Calculated properties

[HSE06] BSb2Sc in P3m1, #156: calculated E_g = 0.00 eV
[GW (G0W0@PBE)] MgGaAlSe4 in I-4: calculated E_g = 3.61 eV
[GGA-PBEsol] cadmium thiogallate (CdGa2S4): calculated E_g = 2.11 eV [observed: band gap = 3.58 eV (reflection spectra)]
[GW (G0W0@PBE)] ScAl3O6 in P-3m1, -1% biaxial strain in the (0001) plane: calculated E_g = 6.66 eV
[PBE+D3(BJ)] In2Ga6TeSe7 in P3m1, +1.8% shear strain between [1-100] and [0001]: calculated E_g = 0.40 eV
[vdW-DF-cx] TiCoIrAl in P4mm: calculated E_g = 0.00 eV
[LDA] Co2NiPdPt2 in C2/m, #12, +1% biaxial strain in the (001) plane: calculated E_g = 0.00 eV
[GGA-PBEsol] Lu in P63/mmc, -1.5% uniaxial strain along [0001]: calculated E_g = 0.00 eV [observed: unstrained Lu (P63/mmc): band gap = 0 eV (a metal, no gap)]
[GGA-PBE] ordered NbAs0.5P0.5 in Imm2, #44, -1% uniaxial strain along [100]: calculated E_g = 0.00 eV
[GGA-PBE] Cd2HgSe3 in I-4m2: calculated E_g = 0.00 eV
[GLLB-SC] 8H-CSi, +1.6% biaxial strain in the (0001) plane: calculated E_g = 2.97 eV [observed: unstrained CSi (8-layer polytype, P63mc): band gap = 2.8 eV (optical)]
[rev-vdW-DF2] Se4SnZr in Cmmm, #65, at 6 GPa: calculated E_g = 0.00 eV
[GGA-PBE] Ge3Ni6Si3Ti in P-6m2, #187: calculated E_g = 0.00 eV
[GW (G0W0@PBEsol)] N2SiZn in P3m1, #156, at 6 GPa: calculated E_g = 1.99 eV
[GW (G0W0@PBE)] rutile GeO2: calculated E_g = 3.65 eV [observed: band gap = 4.68 eV (rutile, 10 K, optical absorption)]
[PBE0] KLaO6Ti2 in P4/mmm, #123, +2.4% shear strain between [100] and [001]: calculated E_g = 4.08 eV
[r²SCAN] K2PbZnAs2 in P-6m2, on the lattice of K2HgZnAs2: calculated E_g = 0.00 eV
[HSE06@PBE] Al2BiLuO6 in P4/mmm, #123, at 2.5 GPa: calculated E_g = 4.35 eV
[GGA-PBEsol] Mo4Ta in Fmmm, #69: calculated E_g = 0.00 eV
[GGA-PBE] BiLi7O6 in R3, #146: calculated E_g = 2.22 eV
[HSE06@PBE] Li7O6Ta in R3, #146, -0.75% uniaxial strain along [1-100]: calculated E_g = 6.39 eV
[PBE+D3(BJ)] CuAu-ordered GaAs0.5P0.5: calculated E_g = 0.95 eV [observed: GaAs0.5P0.5 (alloy, F-43m): band gap = 2.0 eV (300 K)]
[HSE06@PBE] SnO2 in Fddd: calculated E_g = 3.79 eV [observed: SnO2 (P42/mnm): band gap = 3.6 eV (300 K, optical)]
[SCAN] diamond cubic Si in Fd-3m: calculated E_g = 0.82 eV [observed: band gap = 1.1 eV (crystalline)]
[GGA-PBEsol] HfSe6VZr, nanosheet: calculated E_g = 0.00 eV
[HSE06@PBE] ordered In0.5Al0.5As0.875Sb0.125 in Pm, #6, +1% biaxial strain in the (001) plane, other dimensions held: calculated E_g = 0.80 eV
[r²SCAN] AgAu2Pd in F-43m, #216: calculated E_g = 0.00 eV
[HSE06] C2Cs2Pt in P-3m1, #164: calculated E_g = 1.92 eV
[GGA-PBEsol] ordered Ge0.75Si0.25 in P3m1, #156, +2.4% biaxial strain in the (0001) plane: calculated E_g = 0.00 eV
[GGA-PBE] TaW4 in Fmmm, #69: calculated E_g = 0.00 eV
[HSE06@PBE] ordered In0.25Ga0.75Se in P3m1, #156: calculated E_g = 1.20 eV
[PBEsol+SOC] ZnLa2TiO6 in R-3: calculated E_g = 3.07 eV [observed: ZnLa2TiO6 (P21/c): band gap = 3.9 eV (powder, diffuse reflectance)]